First-principles data

[DFT (PBEsol)] matlockite (PbFCl) (space group P4/nmm), -1.5% biaxial strain in the (001) plane: unit-cell parameter a = 4.000 Å, c-axis length = 7.329 Å, theoretical density = 7.409 g cm⁻³, nearest-neighbor distance averaged over all atoms = 2.683 Å, smallest first-neighbour distance of chlorine = 3.028 Å, longest center-to-vertex distance in the Cl coordination polyhedron = 3.544 Å [experimental value: unstrained PbFCl (matlockite, P4/nmm): a = 4.106, c = 7.23 Å (299 K, X-ray diffraction), density 7.12 g/cm³ (measured specific gravity)]
[PBE+U] Eu₂CdB₆O₁₂ (space group R3̄): unit-cell parameter a = 7.041 Å, c-axis length = 17.60 Å
[DFT (PBEsol)] AgCuSnSe3 (space group Cm), -1.5% uniaxial strain along [100]: unit-cell parameter a = 13.40 Å, unit cell dimension b = 4.158 Å, c-axis length = 5.847 Å, theoretical density = 5.917 g cm⁻³, nearest-neighbor distance averaged over all atoms = 2.444 Å, smallest first-neighbour distance of copper = 2.371 Å
[DFT (r2SCAN)] Hf₃S₄Se₂, atomically thin sheet: unit-cell parameter a = 3.682 Å, unit cell dimension b = 19.11 Å, nearest-neighbor distance averaged over all atoms = 2.564 Å, z_max − z_min of the atomic positions = 3.025 Å, smallest first-neighbour distance of sulfur = 2.534 Å, longest center-to-vertex distance in the S coordination polyhedron = 2.553 Å
[rVV10] LuSnPBr (space group R3m): unit-cell parameter a = 3.875 Å, c-axis length = 25.89 Å, theoretical density = 5.986 g cm⁻³, nearest-neighbor distance averaged over all atoms = 2.809 Å, smallest first-neighbour distance of bromine = 2.923 Å, longest center-to-vertex distance in the Br coordination polyhedron = 2.923 Å
[DFT (PBEsol)] ordered Sn₀.₅Si₀.₅O₂ (space group C2), +2% uniaxial strain along [001]: unit-cell parameter a = 5.268 Å, unit cell dimension b = 9.232 Å, c-axis length = 9.085 Å, theoretical density = 3.169 g cm⁻³, nearest-neighbor distance averaged over all atoms = 1.701 Å, smallest first-neighbour distance of tin = 1.920 Å
[DFT (PBE)] CrMnSe₂ (space group P3̄m1), at 10 GPa (remark: not the ground state): unit-cell parameter a = 3.648 Å, c-axis length = 5.696 Å, theoretical density = 6.700 g cm⁻³, nearest-neighbor distance averaged over all atoms = 2.531 Å, smallest first-neighbour distance of chromium = 2.518 Å, longest center-to-vertex distance in the Cr coordination polyhedron = 2.848 Å
[DFT (PBE)] Li₂ZrMoO₆ (space group R3), at 7.5 GPa: unit-cell parameter a = 5.102 Å, c-axis length = 13.78 Å, theoretical density = 4.765 g cm⁻³, nearest-neighbor distance averaged over all atoms = 1.911 Å, smallest first-neighbour distance of zirconium = 1.987 Å, longest center-to-vertex distance in the Zr coordination polyhedron = 1.987 Å
[DFT (PBEsol)] CrTaO4 (space group I41md), +0.8% biaxial strain in the (110) plane: unit-cell parameter a = 6.570 Å, c-axis length = 6.017 Å, theoretical density = 7.595 g cm⁻³, nearest-neighbor distance averaged over all atoms = 1.948 Å, smallest first-neighbour distance of tantalum = 1.930 Å, longest center-to-vertex distance in the Ta coordination polyhedron = 2.037 Å
[DFT (r2SCAN)] cubic CsSnBr₃ (space group Pm3̄m): unit-cell parameter a = 5.842 Å, theoretical density = 4.093 g cm⁻³, nearest-neighbor distance averaged over all atoms = 3.163 Å, smallest first-neighbour distance of cesium = 4.131 Å, longest center-to-vertex distance in the Cs coordination polyhedron = 4.131 Å [experimental value: a = 5.804 Å (powder, 300 K)]
[DFT (PBE)] HfZr3O8 (space group Amm2), at 5 GPa: unit-cell parameter a = 3.590 Å, unit cell dimension b = 7.177 Å, c-axis length = 10.38 Å, theoretical density = 7.203 g cm⁻³, nearest-neighbor distance averaged over all atoms = 2.073 Å, smallest first-neighbour distance of oxygen = 2.064 Å
[DFT (PBE)] Ti₄Co₅Pt (space group P4/mmm), +1% biaxial strain in the (001) plane: unit-cell parameter a = 3.057 Å, c-axis length = 14.16 Å, theoretical density = 8.552 g cm⁻³, nearest-neighbor distance averaged over all atoms = 2.514 Å, smallest first-neighbour distance of platinum = 2.701 Å, longest center-to-vertex distance in the Pt coordination polyhedron = 3.057 Å